PBE gives orthorhombic tridymite (SiO2) (space group C2221) an E_f of -2.64 eV per atom. Experiment gives SiO2 (alpha, P3121) a formation enthalpy of -910.94 kJ/mol, or -3.1471 eV/atom (298 K). PBE predicts that TiTaSi4 (space group Amm2) (remark: doubtful: it includes the strain energy of another functional's geometry) has an E_f of -0.41 eV per atom. PBEsol gives La2BrCl5 (space group Pm) an E_f of -2.46 eV per atom. PBEsol+D3 predicts that CaC2-I (space group I4/mmm) (remark: doubtful: it includes the strain energy of another functional's geometry) has an E_f of 0.08 eV per atom. As measured, it has a formation enthalpy of -59.8 kJ/mol (C11, 298 K). PET-OMat-S (machine-learned potential) gives Nb3CN2 (space group I4/mmm) an E_f of -0.83 eV per atom. optB88-vdW predicts that B2 PtAl (space group Pm-3m) (remark: doubtful: it includes the strain energy of another functional's geometry) has an E_f of -0.93 eV per atom. In the lab, PtAl (P213) shows a formation enthalpy of -199.9 kJ/mol (quoted from the de Boer and Pretorius compilations). MACE-MPA-0 (machine-learned potential) predicts that ordered inverse spinel Zn2TiO4 has an E_f of -2.25 eV per atom. As measured, it has a formation enthalpy of -1649.8 kJ/mol, or -2.4427 eV/atom (tetragonal, 298 K). MACE-MPA-0 (machine-learned potential) gives ThCr2Si2-type BaRh2As2 (space group I4/mmm) an E_f of -0.83 eV per atom. r2SCAN predicts that HfSiO4 (space group P2) has an E_f of -3.23 eV per atom. As measured, HfSiO4 (I41/amd) has a formation enthalpy of -2050 kJ/mol, or -3.542 eV/atom (powder, 298 K, drop solution calorimetry). PBE predicts that PtPdNi2Si2Ge2 (space group Pm) (remark: doubtful: it includes the strain energy of another functional's geometry) has an E_f of -0.44 eV per atom. PET-OMat-S (machine-learned potential) gives SnSi2CGe2 (space group Imm2) an E_f of 0.35 eV per atom. PBE predicts that HfSi (space group P63/mmc) has an E_f of -0.44 eV per atom. In the lab, HfSi (Pnma) shows a formation enthalpy of -34 kcal/mol (298 K, listed as formation energy).